Task: estimate the DFT-r2SCAN result for Ba3Ga4Ge2 (space group C2/m, #12) ((001) in-plane biaxial strain of -0.75%).
Answer: unit cell dimension a 12.62 angstrom, cell length b 4.339 angstrom, cell parameter along the c axis 9.139 angstrom, volumetric mass density 5.552 g/cm^3, mean nearest-neighbour distance 2.831 angstrom and minimum first-shell distance around Ba 3.508 angstrom

Task: estimate the DFT-HSE06 result for SiO2 (space group Cc) (+0.75% biaxial strain in the (001) plane).
Answer: unit cell dimension a 5.137 angstrom, cell length b 8.843 angstrom, cell parameter along the c axis 8.384 angstrom, volumetric mass density 2.096 g/cm^3, mean nearest-neighbour distance 1.606 angstrom and minimum first-shell distance around O 1.603 angstrom
When SiO2 (Cc) is measured, a = 18.54, b = 4.99, c = 23.83 Å (X-ray diffraction, on the paper's own axes). When unstrained SiO2 (low tridymite (monoclinic), Cc) is measured, the density is 2.26 g/cm³.

Task: estimate the DFT-r2SCAN result for Nb3GaN (space group Cmcm) (-1.6% biaxial strain in the (001) plane).
Answer: unit cell dimension a 3.247 angstrom, cell length b 10.39 angstrom, cell parameter along the c axis 8.431 angstrom, volumetric mass density 8.461 g/cm^3, mean nearest-neighbour distance 2.263 angstrom and minimum first-shell distance around Nb 2.158 angstrom

Q: What does PBE+U give for LuMn6FeO12 (space group C2/m, #12)?
A: The unit cell dimension a is 10.55 angstrom, the cell length b is 7.562 angstrom, the cell parameter along the c axis is 7.279 angstrom and the β (conventional cell) is 133.5 °.